Task: estimate the PBE0 result for C15 Ir2Y.
Answer: volume 17.7 Å³ per atom
In experiments on Ir2Y (Fd-3m), the volume is 17.58 Å³/atom (diffraction).

Q: What does LDA give for Ca3Al2Si3O12 (Ia-3d)?
A: The volume is 10.0 Å³ per atom.
In the lab, Ca3Al2Si3O12 (Ia-3d) shows a volume of 10.39 Å³/atom (293 K, diffraction).

Task: estimate the HSE06+D3 result for farringtonite (Mg3O8P2).
Answer: volume 11.9 Å³ per atom
When it is measured, the volume is 12.18 Å³/atom (diffraction).

Q: What does PBE give for hexagonal CrSi2?
A: The volume is 11.9 Å³ per atom.
Experimentally, CrSi2 (P6222) has a volume of 12.02 Å³/atom (diffraction).

Task: estimate the RPBE result for red lead (O4Pb3).
Answer: volume 20.9 Å³ per atom
Experimentally, O4Pb3 (P42/mbc) has a volume of 18.20 Å³/atom (293 K, diffraction).

Task: estimate the SCAN result for NaO6ScSe2 (Pnma).
Answer: volume 14.2 Å³ per atom
Measurements on it find a volume of 14.24 Å³/atom (298 K, diffraction).

Q: What does r2SCAN0 give for Bi2Fe4O9 (Pbam)?
A: The volume is 13.4 Å³ per atom.
In experiments on it, the volume is 13.43 Å³/atom (diffraction).

Task: estimate the rVV10 result for GdPt2 (Fd-3m).
Answer: volume 19.8 Å³ per atom
As measured, it has a volume of 18.54 Å³/atom (diffraction).